Simulation summary

Task: estimate the r2SCAN result for L12 CrPt<sub>3</sub>.
Answer: volume per atom 15 A^3/atom
Measurements on it find a volume of 14.52 Å³/atom (diffraction).

Task: estimate the PBEsol, at 300 K with vibrations, on the crystal relaxed again in that result for Ta<sub>4</sub>AlC<sub>3</sub> in No. 194.
Answer: volume per atom 13 A^3/atom
In experiments on it, the volume is 12.64 Å³/atom (293 K, diffraction).

Q: What does r²SCANh give for NaV<sub>2</sub>O<sub>4</sub> in No. 15?
A: The volume per atom is 12 A^3/atom.
When NaV2O4 (C2/c) is measured, the volume is 11.58 Å³/atom (293 K, diffraction).

Task: estimate the B3LYP result for C15 TmPt<sub>2</sub>.
Answer: volume per atom 19 A^3/atom
In experiments on TmPt2 (Fd-3m), the volume is 17.97 Å³/atom (diffraction).

Q: What does BLYP give for Rb(H<sub>2</sub>SeO<sub>3</sub>)(HSeO<sub>3</sub>) in No. 19?
A: The volume per atom is 16 A^3/atom.
Experimentally, it has a volume of 13.84 Å³/atom (diffraction).

Task: estimate the PBEsol, at 300 K with vibrations, on the crystal relaxed again in that result for CsCl-type CsI.
Answer: volume per atom 48 A^3/atom
Measurements on it find a volume of 47.62 Å³/atom (diffraction).

Q: What does r²SCANh give for Rb<sub>4</sub>Ge(P<sub>2</sub>S<sub>6</sub>)<sub>2</sub> in No. 15?
A: The volume per atom is 28 A^3/atom.
Measurements on Rb4Ge(P2S6)2 (C2/c) find a volume of 27.35 Å³/atom (293 K, diffraction).

Q: What does PBE+D3 give for Cs2Sb in Pnma?
A: The volume per atom is 47 A^3/atom.
Experimentally, it has a volume of 46.27 Å³/atom (diffraction).